Computed values

Within SG4, Ba1 Ga1 Si1 [P-6m2] (fixed BaCuSi cell) is found to have a mean density of states in a window of roughly ±0.2 eV centred on EF of 0.525 states/eV per atom, a ⟨vF⟩ of 4.376 10⁵ m/s, an orientationally averaged unscreened plasma frequency of 3.657 eV, a ħω_p,ab of 4.159 eV, an intraband plasma frequency ωp (E ∥ c) of 2.348 eV and a direction-averaged resistivity scaling figure of merit (ρ0λ) of 19.65 10⁻¹⁶ Ω m². Lu2Ti2O7 [C2/m] (+1.5% uniaxial strain along [001]) was studied in HSE06 hybrid DFT, where its d_max from Lu to its first coordination shell equals 2.264 Å and its mean lateral strain ε_lat equals -0.492 %. As measured, RbCl (Fm-3m) has a volume of 35.63 Å³/atom (diffraction). Within r2SCAN meta-GGA, rock salt rubidium chloride [Fm-3m] is found to have a mean atomic volume of 36.2 A^3/atom. Within OFR2, Ag1 Ga1 Zr2 [P4/mmm] is found to have a mean atomic volume of 18.7 A^3/atom.